First-principles data

[HSE12s] delta-AuSn, +1% uniaxial strain along [11-20] (remark: doubtful: differences from other cells or methods may come from unequal k-meshes, smearings or other settings): volume = 23.1 Å³ per atom [experimental value: unstrained AuSn (P63/mmc): volume = 22.35 Å³/atom (diffraction)]
[r²SCAN+D3(BJ)] triclinic NbSe2Br2 (P-1): volume = 26.1 Å³ per atom [experimental value: volume = 26.08 Å³/atom (293 K, diffraction)]
[PBEsol] monoclinic Ag3AuSn (Cm): volume = 17.9 Å³ per atom
[PET-OMAD-S (machine-learned potential)] orthorhombic KTlSeS (Ima2): volume = 27.0 Å³ per atom